At the r2SCAN level, Rh4ZrSc5(1 1 0) (P4/mmm, #123) (4.5 Å film) shows a work function of 3.65 eV. According to r2SCAN, VTiC2(11-20) (P63/mmc, #194) (4.5 Å film) (remark: doubtful: the cells may be in different spin or electronic states, so their differences needn't come from the stated change) has a work function of 3.86 eV. At the PBEsol level, AlIn2La6(10-10) (P-62m, #189) (21.9 Å film) shows a calculated E_gap of 0.00 eV. At the r2SCAN level, Ag2N2C2SO (Pm, #6) (remark: doubtful: it includes the strain energy of another functional's geometry) shows an E_f of 0.00 eV atom⁻¹. At the DD-RSH-CAM level, As at the O position (AsO) (5-fold site) in orthorhombic calcium titanate (1 in 24) (remark: doubtful) shows a calculated largest eigenvalue gap in the neighborhood of the Fermi level of 1.841 eV. In the lab, undoped CaTiO3 (Pnma) shows a band gap of 3.2 eV (powder, 295 K, UV-vis absorption). According to HISS, the (1 0 0) face of Na3TaS4 (sodium tetrathiotantalate) (I-42m, #121) (6.2 Å film) has a CBM depth below vacuum of 2.37 eV. At the r2SCAN+rVV10 level, Mo2S3Te (Pmc21, #26) shows a calculated smallest direct gap of 1.363 eV. At the HSE06 level, Ni9Pt2Co (P-3m1, #164) shows an average DOS within approximately ±0.4 eV of the Fermi level of 0.259 states/eV per atom, a spin polarization near the Fermi level of -32.73 %, a max. atomic spin moment m_s of 2.160 Bohr magnetons and a ΔE_mix vs. Pm-3m PtNi3 and Pm-3m CoNi3 of -70.07 meV atom⁻¹. According to rVV10, Ge14SbSe20 (R-3, #148) has an average DOS within approximately ±0.4 eV of the Fermi level of 0.476 states/eV per atom. At the r2SCAN level, TiZrSi2O8 (I-4, #82) shows a crystallographic density D_x of 4.770 g/cm^3, a mean nearest-neighbour distance of 1.722 angstrom, an average distance from Zr to its 8 nearest neighbors of 2.191 angstrom and an average distance from Ti to its 8 nearest neighbors of 2.124 angstrom. According to LDA, ScSe2(0 0 1) (C2/m, #12) (20.9 Å film) has a CBM depth below vacuum of 4.84 eV. According to rev-vdW-DF2, Ru at the Ni position (RuNi) in O1-nickel dioxide (1 in 9) has a M_tot per cell of 2 Bohr magnetons and a max. atomic spin moment m_s of 1.346 Bohr magnetons. According to DD-r2SCANH, a neutral S vacancy defect (VS) (site 1 of 4) in PtSn3S4Se4 (Pm, #6) (24-atom cell) has a calculated largest eigenvalue gap in the neighborhood of the Fermi level of 1.589 eV and a calculated electronic gap between occupied and empty levels of 1.589 eV. At the optPBE-vdW level, T′-La2CuO4 (I4/mmm) (remark: doubtful: the average over energy may be far from the value at the Fermi level itself, and can even change the other way) shows an average DOS within approximately ±0.4 eV of the Fermi level of 0.266 states/eV per atom. At the HSE06 level, Au at the Cd position (AuCd) (site 1 of 2) in Cd3Mg5S8 (P-4, #81) (1 in 6) (remark: doubtful: it includes the strain energy of another functional's geometry) shows a ΔE_sub of 2.99 eV. At the PET-OMAD-S (machine-learned potential) level, CuAl(0 1 0) (P21/m, #11) (11.9 Å film) shows a surface energy σ of 1.38 J/m^2. At the r2SCAN level, vanadium at the Nb position (site 2 of 3) in Nb3TaN4 (Pmm2, #25) (16.7% V) shows an average DOS within approximately ±0.4 eV of the Fermi level of 0.211 states/eV per atom. At the r2SCAN level, CuLaSrSe3(0 1 0) (P21/m, #11) (10.3 Å film) shows a calculated smallest direct gap of 1.338 eV. At the PBEsol level, Pt6GaGe (I-42m) shows an average DOS within approximately ±0.4 eV of the Fermi level of 0.467 states/eV per atom. According to HSE06, the (10-10) surface of Sc3Pt4In (R-3m) (4.0 Å film) has a calculated E_gap of 0.00 eV. According to r2SCAN+D3(BJ), the (001) surface of La4Ir2Rh (C2/m) (12.6 Å film) has an average DOS within approximately ±0.2 eV of the Fermi level of 0.597 states/eV per atom. According to LDA, Sr3AsSb(1 0 0) (Pmmn, #59) (9.5 Å film) has a CBM depth below vacuum of 2.20 eV. At the HSE06 level, CaB2C2 (I4/mcm, #140) shows a calculated E_gap of 1.01 eV. According to SCAN+rVV10, Ni2YMgSi2(10-10) (P-3m1, #164) (17.4 Å film) (remark: doubtful: it includes the strain energy of another functional's geometry) has a surface energy σ of 2.25 J/m^2. At the r2SCAN level, Ca2SiTe2Se2 (Cmmm) shows a bulk modulus B of 35 GPa. According to SCAN+rVV10, a neutral Zn vacancy defect (VZn) in ZnYGeN3 (Cc, #9) (36-atom cell) has a M_tot per cell of 2 Bohr magnetons and a max. atomic spin moment m_s of 0.548 Bohr magnetons. According to r2SCAN, CaSb (P63/mmc, #194) has an E_f of -1.06 eV atom⁻¹. At the r2SCAN level, CuAu4 (I4/mmm, #139) (remark: doubtful) shows an average DOS within approximately ±0.4 eV of the Fermi level of 0.250 states/eV per atom. At the PBEsol level, a neutral H interstitial in Ba2TiNbO6 (Fm-3m) (30-atom cell) shows an average DOS within approximately ±0.4 eV of the Fermi level of 0.243 states/eV per atom. At the HSE06 level, Mo at the Sr position (MoSr) in Cu2SrO3 (Cmmm, #65) (1 in 6) (remark: doubtful) shows a M_tot per cell of 8 Bohr magnetons. According to HSE06, antiperovskite InSc3N (Pm-3m, #221) has an average DOS within approximately ±0.4 eV of the Fermi level of 0.382 states/eV per atom. According to PBEsol, Al4InAs3Sb2 (Imm2, #44) has an E_f of -0.23 eV atom⁻¹.